{"compound": "TlTaSe3", "space_group": "Pnma, no. 62", "system": "(010) surface, 7.2 Å thick film", "method": "HSE12", "computed minimum direct band gap [eV]": 2.637}
{"compound": "ordered Cd0.6Zn0.4S0.6Te0.4", "space_group": "I-4m2, no. 119", "system": "(100) surface, 6.3 Å thick film", "method": "DFT-HSE06", "computed minimum direct band gap [eV]": 1.872}
{"compound": "SrMg2As2", "space_group": "P-3m1, no. 164", "system": "(10-11) surface, 10.1 Å thick film", "method": "DFT-r2SCAN", "computed minimum direct band gap [eV]": 2.043}
{"compound": "SrP2", "space_group": "P21/c, no. 14", "system": "(001) surface, 8.9 Å thick film", "method": "sX-LDA", "remark": "doubtful: the cells may differ in a second way, such as a distortion that only some of them made, so their differences needn't come from the stated change", "computed minimum direct band gap [eV]": 0.593, "experiment": "bulk SrP2 (P21/c): smallest direct gap 1.5 eV (UV-vis spectroscopy)"}
{"compound": "SnPtO4", "space_group": "C2/m, no. 12", "system": "sheet, N = 3 layers", "method": "HSE06+D3", "computed minimum direct band gap [eV]": 3.882}
{"compound": "Pb3SnSe3Te", "space_group": "P4mm, no. 99", "system": "(110) surface, 12.6 Å thick film", "method": "DFT-HSE06", "computed minimum direct band gap [eV]": 0.803}
{"compound": "CuInO3", "space_group": "R3m", "system": "(11-20) surface, 5.1 Å film", "method": "DFT-r2SCAN", "computed minimum direct band gap [eV]": 0.386}
{"compound": "Zr3S2Se4", "space_group": "C2/m, no. 12", "system": "sheet, N = 3 layers", "method": "HSE06+D3(BJ)", "computed minimum direct band gap [eV]": 1.370, "hole conductivity effective mass (directional harmonic mean) [mₑ]": 0.210}
{"compound": "YBiO4", "space_group": "P2/c, no. 13", "system": "(001) surface, 8.2 Å thick film", "method": "DFT (LDA)", "computed minimum direct band gap [eV]": 1.227}
{"compound": "Rb2NaP", "space_group": "P63/mmc", "system": "(10-10) surface, 9.1 Å film", "method": "DFT-HSE06", "computed minimum direct band gap [eV]": 0.346}
{"compound": "CdSnZnO3", "space_group": "P21/m", "system": "(010) surface, 6.6 Å film", "method": "DFT-r2SCAN", "remark": "doubtful", "computed minimum direct band gap [eV]": 1.126}
{"compound": "Cs3H2F", "space_group": "I4/mmm, no. 139", "system": "(100) surface, 10.8 Å thick film", "method": "HLE17", "computed minimum direct band gap [eV]": 2.910}
{"compound": "Li2CdGeS4", "space_group": "Pmn21, no. 31", "system": "(110) surface, 10.2 Å thick film", "method": "DFT (LDA)", "computed minimum direct band gap [eV]": 2.480, "experiment": "bulk Li2CdGeS4 (Pmn21): band gap 3.05 eV (powder, diffuse reflectance)"}
{"compound": "Cu2CdSiS2Se2", "space_group": "Fmm2, no. 42", "system": "(110) surface, 8.3 Å thick film", "method": "DFT-HSE06", "computed minimum direct band gap [eV]": 1.389}
{"compound": "SrPtO3", "space_group": "R-3, no. 148", "system": "(10-11) surface, 9.2 Å thick film", "method": "DFT-HSE06", "computed minimum direct band gap [eV]": 1.375}
{"compound": "K2Pt", "space_group": "Fm-3m, no. 225", "system": "(111) surface, 8.6 Å thick film", "method": "GW (G0W0@r2SCAN)", "computed minimum direct band gap [eV]": 2.615}